First-principles data

| formula | space group | system | experimental value | method | result |
|---|---|---|---|---|---|
| Y4CN2 | P4122 | - | - | r2SCAN+rVV10 | density 5.26 g/cm³; energy above competing phases 45 meV/atom; cohesive energy 6.25 eV/atom; states at Fermi level 0.26 per eV per atom |
| Hf2Ga2N | Pmmn | - | - | r²SCAN | computed band gap 0.00 eV |
| trigonal Ni2Sr3H9 | P-3m1 | - | - | r²SCAN | largest atomic moment 0.62 μB; magnetisation 0.00 T; size of the spin polarisation at Fermi level 0.00 %; lead of parallel spins over the best other order -24 meV per magnetic atom |
| orthorhombic Cu3Mo | Pbcm | - | - | r²SCAN | formation energy 0.05 eV/atom |
| cubic Zr2Gd2O7 | Fd-3m | - | shear modulus = 80 GPa (powder), Young's modulus = 236 GPa (ultrasonic pulse-echo) | r²SCAN | shear modulus 95 GPa; Young's modulus 242 GPa |
| orthorhombic Ca2OSe | Cmcm | - | - | r²SCAN | volume 21.0 Å³/atom |
| hexagonal InAu2YSe5 | P63/mmc | - | - | r2SCAN+rVV10 | volume 25.5 Å³/atom |
| YCuO3 | R-3c | - | - | r2SCAN+U | volume 10.7 Å³/atom |
| trigonal Ga2B3 | P-3m1 | - | - | r²SCAN | volume 12.2 Å³/atom |
| monoclinic VNb2O5 | C2/m | - | - | r2SCAN+U | formation energy -2.65 eV/atom |
| GdIBr | R3m | - | - | r2SCAN+rVV10 | shear modulus 13 GPa; Young's modulus 34 GPa |
| monoclinic Co2MnO6H | Cm | (201)-oriented surface | - | r2SCAN+rVV10 | surface energy 1.38 J/m2 |
| Ag2HfTiO5 | P1 | - | - | r²SCAN | density 7.13 g/cm³; energy above competing phases 42 meV/atom |
| Lu2Ta5V3Fe20 | I-4m2 | - | - | PBEsol | bulk modulus 148 GPa |
| monoclinic In2PtPdRh2Sb2 | P2/m | - | - | r2SCAN+rVV10 | formation energy -0.52 eV/atom |
| triclinic MoAu2Pd2Te5 | P-1 | - | - | r2SCAN+rVV10 | density 9.49 g/cm³; energy above competing phases 79 meV/atom; cohesive energy 3.70 eV/atom; states at Fermi level 0.42 per eV per atom |
| orthorhombic Nb2SeS2 | C2221 | non-spin-polarized | - | r2SCAN+rVV10 | volume 18.8 Å³/atom |
| orthorhombic Re2RuO6 | Pbcn | - | - | r²SCAN | shear modulus 153 GPa; Young's modulus 387 GPa |
| orthorhombic ScMn2LiRb3F11 | Fmmm | - | - | r2SCAN+U | largest atomic moment 4.21 μB; magnetisation 0.00 T; lead of parallel spins over the best other order -29 meV per magnetic atom |
| LaRh2Al5 | Immm | - | - | r²SCAN | bulk modulus 98 GPa |
| cubic Bi3Ga4As | P-43m | (100)-oriented surface | - | r2SCAN+rVV10 | surface energy 0.64 J/m2 |
| tetragonal Mo2Ta2C3 | I4/mmm | - | - | r²SCAN | magnetic moment 0.00 μB/atom |
| orthorhombic Sc4As2S3 | Immm | - | - | r2SCAN+rVV10 | volume 20.9 Å³/atom |
| Nb2VN3 | P-6m2 | - | - | r²SCAN | formation energy -1.30 eV/atom |